crystal; symmetry; system; theory; remark; result; expt.
AgCaAsS4; I-4; I-4-ordered, unlike-pair fraction 78%; HSE06; -; volume per atom 27 Å³/atom; -
Ni3FeSi2; P-6m2; -; MACE-MPA-0 (machine-learned potential); -; "elastic constant C11 269.5 GPa; elastic constant C12 287.0 GPa; elastic constant C13 109.8 GPa; elastic constant C33 343.6 GPa; elastic constant C44 36.60 GPa"; -
Pd2Fe5Cr; I4/mmm; -; r²SCAN; doubtful: the cells may be in different spin or electronic states, so their differences needn't come from the stated change; volume per atom 13 Å³/atom; -
Ca3PSb; Pmmn; -; HSE06; -; volume per atom 29 Å³/atom; -
CaBaNH; P63mc; -; PBEsol; -; theoretical energy gap 1.8 eV; -
Mn4TaNbO9; P3c1; -; r²SCAN; -; maximum atom-resolved spin moment 4.515 Bohr magnetons; -
VSc2AsO8; I-4; under uniaxial strain of +2% in the [001] direction; MACE-MPA-0 (machine-learned potential); -; volume per atom 11 Å³/atom; -
CuAlS2; R-3m; -; PBEsol; -; volume per atom 18 Å³/atom; CuAlS2 (I-42d): volume 18.38 Å³/atom (diffraction)
TaGaSr2O6; I4/m; -; HSE06@PBE; -; theoretical min. direct gap 6.020 eV; -
ordered LiBa0.5Sr0.25Ca0.25Bi; C2/m; -; AM05; -; theoretical energy gap 0.3 eV; -
Sc2LaMg3; P4/mmm; -; vdW-DF-cx; -; density of states within about 0.2 eV of the Fermi energy 1.131 states/eV per atom; -
MoMg2O4; C2/c; -; PET-OMat-S+D3(BJ) (machine-learned potential); -; volume per atom 16 Å³/atom; -
SiS2; P42/nmc; in the GeS2 lattice; MACE-MPA-0+D3(BJ) (machine-learned potential); doubtful: a control may not isolate what it is meant to, or may not be quite as described; "polycrystalline shear modulus in the Voigt-Reuss-Hill approximation 14.49 GPa; VRH-averaged elastic modulus E 34.41 GPa; elastic constant C11 104.1 GPa; elastic constant C12 -0.84 GPa; elastic constant C13 4.87 GPa; elastic constant C44 7.52 GPa"; -
B1 BeO; -; -; PBEsol; -; incompressibility 254 GPa; BeO (wurtzite, P63mc): bulk modulus 220.1 GPa
MoCuO4; Cmmm; -; r²SCAN; -; "density of states within about 0.2 eV of the Fermi energy 0.071 states/eV per atom; spin polarisation of the electronic states near the Fermi level -5.03 %; polycrystalline shear modulus in the Voigt-Reuss-Hill approximation 62.98 GPa; VRH-averaged elastic modulus E 159.4 GPa; maximum atom-resolved spin moment 0.651 Bohr magnetons; Poisson's ratio (Hill) 0.266"; -
MnNi5Cu6; Immm; at 9 GPa; PBEsol+DMFT; -; "maximum dynamically screened moment of a d shell in the paramagnetic state 3.511 Bohr magnetons; largest instantaneous d-shell moment m_inst 3.661 Bohr magnetons"; -